[DFT (LDA)] B20 nickel monosilicide (No. 198), (001) face, thickness t = 4.5 Å: DOS near E_F (about ±0.2 eV) = 0.393 states/eV per atom
[DFT-PBEsol] orthorhombic manganese phosphide (MnP) (No. 62), (100) face, thickness t = 7.7 Å: DOS near E_F (about ±0.2 eV) = 0.863 states/eV per atom, spin polarisation of the electronic states near the Fermi level = -8.66 %, largest on-site spin moment = 1.970 μ_B
[DFT-PBE] tetragonal RuNiAl₂ (No. 123): DOS near E_F (about ±0.2 eV) = 0.345 states/eV per atom, mean carrier speed at the Fermi energy = 5.336 10⁵ m/s
[DFT-PBE] orthorhombic NiFe (No. 66): DOS near E_F (about ±0.2 eV) = 0.963 states/eV per atom, spin polarisation of the electronic states near the Fermi level = -64.31 %, largest on-site spin moment = 2.655 μ_B; vs lab value: NiFe (alloy, Fm-3m): ordered moment 2.6 μB (for Fe, neutron diffuse scattering)
[DFT-PBEsol] orthorhombic Fe₃Co (No. 65), (010) face, thickness t = 7.9 Å: DOS near E_F (about ±0.2 eV) = 0.949 states/eV per atom, spin polarisation of the electronic states near the Fermi level = -35.41 %, largest on-site spin moment = 2.678 μ_B
[revPBE] Ni₃Fe, slab cut parallel to the (111) plane, slab thickness of about 10 Å: DOS near E_F (about ±0.2 eV) = 0.815 states/eV per atom, spin polarisation of the electronic states near the Fermi level = -65.64 %, largest on-site spin moment = 3.076 μ_B
[DFT (LDA)] CsCl-type MgRh (Pm-3m), (110) surface, 8.8 Å film: DOS near E_F (about ±0.2 eV) = 0.950 states/eV per atom
[DFT-PBE] rhombohedral tantalum ditelluride (TaTe₂) (No. 166), 2D sheet, 3 monolayers: DOS near E_F (about ±0.2 eV) = 0.620 states/eV per atom
[PBE+D3(BJ)] monoclinic SnPtSe₄ (No. 10) (remark: doubtful): DOS near E_F (about ±0.2 eV) = 0.090 states/eV per atom
[DFT (LDA)] hexagonal LaGa₂ (No. 191): DOS near E_F (about ±0.2 eV) = 0.563 states/eV per atom, mean carrier speed at the Fermi energy = 4.440 10⁵ m/s
[DFT (LDA)] Pd6Ge2Si (P-62m): DOS near E_F (about ±0.2 eV) = 0.260 states/eV per atom
[DFT-PBEsol] tetragonal ScNbGa₂ (No. 123): DOS near E_F (about ±0.2 eV) = 0.684 states/eV per atom, mean carrier speed at the Fermi energy = 2.967 10⁵ m/s
[DFT-PBE] orthorhombic Rh₂Co₄Ni (No. 44), (100) face, thickness t = 5.2 Å: DOS near E_F (about ±0.2 eV) = 1.288 states/eV per atom, spin polarisation of the electronic states near the Fermi level = -54.43 %, largest on-site spin moment = 1.976 μ_B
[DFT-PBE] tetragonal NbWCr₂N₂ (No. 129), (100) face, thickness t = 9.0 Å (remark: doubtful): DOS near E_F (about ±0.2 eV) = 0.684 states/eV per atom
[DFT (LDA)] Hf2CO (R-3m), (10-10) surface, 5.6 Å film: DOS near E_F (about ±0.2 eV) = 0.519 states/eV per atom
[vdW-DF2] orthorhombic TiVO₄ (No. 65): DOS near E_F (about ±0.2 eV) = 0.486 states/eV per atom, spin polarisation of the electronic states near the Fermi level = 99.94 %, largest on-site spin moment = 0.942 μ_B
[DFT (LDA)] beta-gallium telluride: DOS near E_F (about ±0.2 eV) = 0.018 states/eV per atom
[DFT-PBEsol] rhombohedral TiHfCN (No. 166): DOS near E_F (about ±0.2 eV) = 0.314 states/eV per atom
[DFT-PBE] tetragonal Ta₂VC₃ (No. 139): DOS near E_F (about ±0.2 eV) = 0.395 states/eV per atom
[DFT (r2SCAN)] orthorhombic Ta₂WMo₂ (No. 69): DOS near E_F (about ±0.2 eV) = 0.549 states/eV per atom
[PW91] tetragonal selenium monosulfide (SeS) (No. 123): DOS near E_F (about ±0.2 eV) = 0.480 states/eV per atom, mean carrier speed at the Fermi energy = 14.46 10⁵ m/s
[BLYP] LaPt₂GeSi, slab cut parallel to the (010) plane, t_film ≈ 11 Å, surface ∥ parent {100}_tet, Lu replacing the outermost La: DOS near E_F (about ±0.2 eV) = 0.496 states/eV per atom
[DFT-PBE] La2Sb (I4/mmm), (100) surface, 7.0 Å film: DOS near E_F (about ±0.2 eV) = 1.598 states/eV per atom
[DFT (r2SCAN)] fcc barium, (111) face, thickness t = 7.1 Å: DOS near E_F (about ±0.2 eV) = 2.080 states/eV per atom